Computed values

HgTi<sub>3</sub>N<sub>2</sub> (space group P6<sub>3</sub>/mmc, no. 194)
functional: r2SCAN
ΔH<sub>f</sub>: -1.41 eV per atom

TaZnAl (space group Amm2, no. 38), (100) slab
functional: r2SCAN
E<sub>surf</sub>: 2.01 J m-2

AlAsO<sub>3</sub> (space group R-3, no. 148)
functional: r2SCAN+rVV10
mass per unit volume: 4.04 g cm⁻³
energy relative to the most stable decomposition products: 1 meV/atom
energy of cohesion: 5.41 eV per atom

inverse trirutile Cr<sub>2</sub>WO<sub>6</sub>
functional: r2SCANh
theoretical smallest valence-to-conduction band separation at the same k-point: 2.66 eV
mass per unit volume: 6.88 g cm⁻³
energy relative to the most stable decomposition products: -16 meV/atom
measured: density = 6680 kg/m³

Bi<sub>4</sub>O<sub>7</sub> (space group P-1, no. 2)
functional: r2SCAN
electronic contribution to the dielectric constant from r2SCAN: 6.15

LaPd<sub>2</sub>Al<sub>3</sub> (space group P6/mmm, no. 191)
functional: r2SCAN with the coupling to phonons
Sommerfeld coefficient γ (r2SCAN, SOC-corrected where applicable): 8.80 mJ/(mol K²)

Sr<sub>2</sub>Cu<sub>3</sub>O<sub>4</sub>Cl<sub>2</sub> (space group I4/mmm, no. 139)
functional: r2SCAN
remark: the magnetic order is undecided
max. atomic moment: 0.66 μB
saturation magnetization: 0.06 T
measured: ordered moment = 0.4 μB (single crystal, for Cu, 10 K, neutron diffraction)

CuNpTe2 (space group P21/c)
functional: r2SCAN
net magnetic moment μ: 1.00 μB per atom

SrPd<sub>2</sub>Al<sub>5</sub> (space group Immm, no. 71)
functional: r2SCAN
elastic shear modulus: 48 GPa
tensile modulus: 121 GPa

Hf4ZrC5 (space group I4/m)
functional: r2SCAN, for the best-conducting or the mean polarisation
remark: above a zero of ε1 at 0.72 eV that is too damped to count
lowest plasmon energy for the most conductive or the average polarisation: 16.34 eV

Cs<sub>3</sub>AgSe<sub>2</sub> (space group R-3c, no. 167)
functional: a model fitted to full electron-phonon transport (PBEsol, on bands fitted to HSE06's)
n-type PF_max (averaged over directions, model fitted to full electron-phonon matrix elements): 2.8 μW/(cm K²)

CaAg<sub>6</sub>Ge<sub>2</sub> (space group P-3m1, no. 164)
functional: r2SCAN+rVV10
transport spin polarisation P<sub>t</sub> (negative for minority spin): 0.00 %
r.m.s. velocity on the Fermi surface: 7.81 10⁵ m/s
smallest principal plasma frequency: 2.17 eV
electron mean free path–resistivity product λρ_0: 18.4 10⁻¹⁶ Ω m²
ρ<sub>0λ</sub> along the optimal transport axis: 13.3 10⁻¹⁶ Ω m²
(ρλ)_max (worst axis): 82.0 10⁻¹⁶ Ω m²

InO (space group I4/mmm, no. 139)
functional: HSE06
theoretical smallest valence-to-conduction band separation at the same k-point: 1.72 eV

Sc<sub>2</sub>OSe<sub>2</sub> (space group Pnma, no. 62)
functional: r2SCAN
net magnetic moment μ: 0.00 μB per atom

CaY<sub>2</sub>BeO<sub>5</sub> (space group Pna2<sub>1</sub>, no. 33)
functional: r2SCAN
electronic contribution to the dielectric constant from r2SCAN: 4.06

LiCu<sub>2</sub>Ge (space group Fm-3m, no. 225)
functional: r2SCAN
300 K resistivity of 8-nm-wide square nanowires from r2SCAN, corrected for spin-orbit interaction where applicable: 19.3 uOhm cm
Drude relaxation time at room temperature (r2SCAN, with any spin-orbit correction): 11.4 fs
phonon-limited electrical resistivity at 77 K from the Ziman formula: 1.31 uOhm cm
plasma energy ħω_p calculated with r2SCAN, including any SOC shift: 7.71 eV
phonon-limited TCR at room temperature (r2SCAN, including any SOC correction): 0.358 % per K
maximum-to-minimum directional resistivity ratio from r2SCAN with any spin-orbit coupling correction: 1.00

RbKTe (space group P4/nmm)
functional: strained cells' stresses (r2SCAN+rVV10)
longitudinal elastic constant supplied to AMSET: 24 GPa

Sc3AlO6 (space group R-3)
functional: r2SCAN+rVV10
theoretical electronic band gap: 4.98 eV

KNaLaNbO<sub>5</sub> (space group P4/nmm, no. 129)
functional: MPB, on r2SCAN with the gap of HSE06
short-wavelength limit of anomalous group-velocity dispersion in a waveguide: 660 nm

In<sub>2</sub>V<sub>2</sub>O<sub>7</sub> (space group C2/m, no. 12)
functional: Boltzmann equation in r2SCAN+U+rVV10
remark: without scattering by spins
minimum over directions of the lattice thermal conductivity κ<sub>l</sub> at room temperature from Boltzmann transport using r2SCAN with a Hubbard U correction: 4.54 W/mK
lattice thermal conductivity anisotropy κ<sub>max</sub>/κ<sub>min</sub> at room temperature (r2SCAN+U, BTE): 1.11
κ<sub>l</sub>,avg (300 K, phonon BTE, r2SCAN+U): 4.78 W/mK
direction-averaged lattice thermal conductivity κ<sub>L</sub> for 50 nm grains at room temperature from dispersion-corrected r2SCAN+U: 3 W/mK

Au2V2O7 (space group C2/c), gap: own, wavelength: 365, period: 100, width: 30, height: 150
functional: Meep, on r2SCAN+U
polarization extinction ratio (PER) of the wire grid at 365 nm: 8.1 dB
TM transmittance of the wire-grid polarizer at 365 nm: 80 %

TaI<sub>4</sub> (space group C2/m, no. 12)
functional: r2SCAN's bands fitted to HSE06's (with spin-orbit coupling)
E<sub>g</sub> used (HSE06+SOC): 0.75 eV

Lu<sub>3</sub>AlO<sub>6</sub> (space group R-3, no. 148)
functional: HSE06
net magnetic moment μ: 0.00 μB per atom

Fe<sub>3</sub>Ni<sub>2</sub> (space group P4/mmm, no. 123)
functional: r2SCAN
cell volume per atom: 11.3 Å³/atom